monoclinic Pb2SSe [No. 12] was studied in PET-MAD-S 1.6 (machine-learned potential) (remark: without LO-TO splitting), where its top zone-centre optical mode equals 202 cm⁻¹.
Within PBEsol, tetragonal Ag2GaAlS4 [No. 82] (remark: without LO-TO splitting) is found to have a top zone-centre optical mode of 425 cm⁻¹.
Within r²SCAN, trigonal SrGaSnH [No. 156] (remark: without LO-TO splitting) is found to have a top zone-centre optical mode of 1246 cm⁻¹.
Within LDA, trigonal Zn2NCl [No. 156] (-1% biaxial strain in the (0001) plane) (remark: without LO-TO splitting) is found to have a top zone-centre optical mode of 625 cm⁻¹.
Within LDA, orthorhombic RbO [No. 71] (remark: without LO-TO splitting) is found to have a top zone-centre optical mode of 857 cm⁻¹. Experimentally, it has a highest zone-centre phonon of 782 cm⁻¹ (powder, Raman).
Within LDA, tetragonal CuO [No. 131] (+1.5% biaxial strain in the (001) plane) (remark: without LO-TO splitting) is found to have a top zone-centre optical mode of 571 cm⁻¹. When unstrained CuO (monoclinic (tenorite), C2/c) is measured, the highest zone-centre phonon is 625 cm⁻¹ (powder, 300 K, Raman spectroscopy).
Within LDA, VSi [Fm-3m] (remark: without LO-TO splitting) is found to have a top zone-centre optical mode of 424 cm⁻¹.
Within PBEsol, D019 Ti3Ga [No. 194] (+1.5% uniaxial strain along [11-20]) (remark: without LO-TO splitting) is found to have a top zone-centre optical mode of 283 cm⁻¹.
Within PBEsol, rhombohedral Ga2CO [No. 166] (remark: without LO-TO splitting) is found to have a top zone-centre optical mode of 579 cm⁻¹.
Within GFN1-xTB (tight binding), hexagonal NbW3Se8 [No. 187] (+1% biaxial strain in the (0001) plane) (remark: without LO-TO splitting) is found to have a top zone-centre optical mode of 304 cm⁻¹.
tetragonal K2Ag2SeTe [No. 99] was studied in PBEsol (remark: without LO-TO splitting), where its top zone-centre optical mode equals 143 cm⁻¹.
tetragonal RbKCuBr4 [No. 119] was studied in PBEsol (remark: without LO-TO splitting), where its top zone-centre optical mode equals 228 cm⁻¹.
TiN (+2% uniaxial strain along [001]) was studied in PW91 (remark: without LO-TO splitting), where its top zone-centre optical mode equals 512 cm⁻¹.
Within MACE-MPA-0+D3(BJ) (machine-learned potential), a 2D sheet of GaTe (remark: without LO-TO splitting) is found to have a top zone-centre optical mode of 248 cm⁻¹.
Within PBE, trigonal ScAlN2 [No. 156] (on the lattice of GaAlN2) (remark: without LO-TO splitting) is found to have a top zone-centre optical mode of 763 cm⁻¹.
wurtzite AlSb [P63mc] was studied in PBEsol (remark: without LO-TO splitting), where its top zone-centre optical mode equals 319 cm⁻¹. Experiment gives AlSb (F-43m) a highest zone-centre phonon of 319 cm⁻¹ (infrared reststrahlen reflectivity).
Within RPBE+U, wurtzite ZnSe [No. 186] (remark: without LO-TO splitting) is found to have a top zone-centre optical mode of 191 cm⁻¹. When ZnSe (zinc blende, F-43m) is measured, the highest zone-centre phonon is 205 cm⁻¹ (powder, 300 K, Raman scattering).
A 2D sheet of MoSSe (+4.8% biaxial strain in its plane) was studied in r²SCAN (remark: without LO-TO splitting), where its top zone-centre optical mode equals 410 cm⁻¹.
trigonal CdHgSSe [No. 156] (+1.6% uniaxial strain along [0001], other dimensions held) was studied in MACE-MPA-0 (machine-learned potential) (remark: without LO-TO splitting), where its top zone-centre optical mode equals 229 cm⁻¹.
hexagonal Rb3Sb [No. 194] was studied in r²SCAN (remark: without LO-TO splitting), where its top zone-centre optical mode equals 93 cm⁻¹.
Within LDA, orthorhombic Na2NiO2 [No. 71] (+3% uniaxial strain along [100], other dimensions held) (remark: without LO-TO splitting) is found to have a top zone-centre optical mode of 600 cm⁻¹.
Within PET-MAD-S 1.6 (machine-learned potential), rhombohedral GeSi3 [No. 160] (remark: without LO-TO splitting) is found to have a top zone-centre optical mode of 496 cm⁻¹. Experimentally, Si0.75Ge0.25 (diamond-type random alloy, Fd-3m) has a highest zone-centre phonon of 502 cm⁻¹ (film, 300 K, Raman scattering).
AlN (+2.4% uniaxial strain along [0001]) was studied in PBEsol (remark: without LO-TO splitting), where its top zone-centre optical mode equals 698 cm⁻¹. Measurements on AlN (F-43m) find a highest zone-centre phonon of 646 cm⁻¹ (film, infrared spectroscopic ellipsometry).
Within PBE, B1 ScN (remark: without LO-TO splitting) is found to have a top zone-centre optical mode of 282 cm⁻¹. Measurements on ScN (Fm-3m) find a highest zone-centre phonon of 340.7 cm⁻¹ (film, spectroscopic ellipsometry).